DFT results

## NbWS4 [Cm]
rev-vdW-DF2 results
volume per atom: 18 Å³/atom

## ZrNb4CrN6 [P3m1]
GGA-PBEsol results
N(E) within ~0.4 eV of EF: 0.427 states/eV per atom
spin polarisation near the Fermi level: -1.75 %
maximum local spin moment: 2.116 μ_B

## Rb2Fe3GeF12 [C2/m]
PBE+U results
maximum local spin moment: 3.780 μ_B

## L12 Pt3Sn
PET-OMAD-S (machine-learned potential) results
lowest zone-center optical phonon frequency (negative if imaginary): 91.89 cm⁻¹

## α-NaH2N [Fddd]
GGA-PBEsol results
orientationally averaged effective hole mass (harmonic average): 2.184 m0

## Li2PbGeSe4 [I-4]
RPBE results
volume per atom: 31 Å³/atom

## 4H-Ge [P63/mmc], +2.4% biaxial strain in the (0001) plane
Tersoff (force field) results
remark: without LO-TO splitting
maximum zone-center phonon frequency (no LO-TO splitting): 322 cm⁻¹
measured: unstrained Ge (diamond type, Fd-3m): highest zone-centre phonon 301 cm⁻¹ (Raman scattering)

## pyrophanite (MnTiO3) [R-3], -1.5% biaxial strain in the (0001) plane
GGA-PBEsol results
volume per atom: 10 Å³/atom
measured: unstrained MnTiO3 (R-3): volume 10.89 Å³/atom (diffraction)

## LaLuTa2O8 [P2], lattice fixed to that of YLuTa2O8
GGA-PBEsol results
calculated band gap Eg: 3.9 eV

## Rh2S3 [R-3c]
vdW-DF results
calculated Eg^dir: 0.620 eV
measured: Rh2S3 (Pbcn): band gap 0.8 eV (300 K, thermal activation)

## EuNiPdAl9 [P-6m2]
SevenNet-l3i5 (machine-learned potential) results
B0: 84 GPa

## Nb3MoRu5Co3 [Pmm2], +1% strain applied along the [001] axis
revTPSS results
volume per atom: 14 Å³/atom

## CoAgAl2 [P4/mmm], -2.4% (001) biaxial strain
LDA results
magnetization M: 0.0 Bohr magnetons per atom

## HfZr4CN4 [R3m]
optB86b-vdW results
N(E) within ~0.2 eV of EF: 0.317 states/eV per atom

## w-InN, +1.5% biaxial strain in (10-10), no Poisson relaxation
GFN1-xTB (tight binding) results
lowest zone-center optical phonon frequency (negative if imaginary): 68.98 cm⁻¹

## LiGaAsCl [I212121]
GGA-PBE results
maximum first-shell As–neighbour separation r_max: 2.636 angstrom

## VTa2NbC4 [Pmm2], -1.5% strain applied along the [100] axis
PET-OMAD-S (machine-learned potential) results
volume per atom: 10 Å³/atom

## MoSiC2 [P3m1]
MACE-MPA-0 (machine-learned potential) results
formation energy: 0.1 eV per atom

## Hf2ZrCN2 [I4/mmm]
PET-OMat-S (machine-learned potential) results
volume per atom: 12 Å³/atom

## Ga2AlPAs2 [C2]
GGA-PBEsol results
unit-cell parameter a: 5.595 angstrom
lattice constant b: 16.77 angstrom
c lattice constant: 5.593 angstrom
density: 4.395 g/cm^3
average distance from each atom to its closest neighbor: 2.396 angstrom
angle between the a and c axes of the conventional cell: 90.00 degrees

## Sb2AlAs3 [I-4m2]
PET-OMat-S (machine-learned potential) results
formation energy: 0.1 eV per atom

## orthorhombic LaTaO4, +1% (001) biaxial strain
GGA-PBE results
remark: doubtful
orientationally averaged effective hole mass (harmonic average): 2.157 m0

## cubic GaAs
GGA-PBEsol results
unit-cell parameter a: 5.661 angstrom
density: 5.296 g/cm^3
average distance from each atom to its closest neighbor: 2.451 angstrom
smallest first-neighbour distance of arsenic: 2.451 angstrom
maximum first-shell As–neighbour separation r_max: 2.451 angstrom
measured: a = 5.653 Å (cubic zinc blende, XRD peak at bulk reference position), density 5.32 g/cm³ (semi-insulating)

## D022 NbAl3
GGA-PBE results
volume per atom: 16 Å³/atom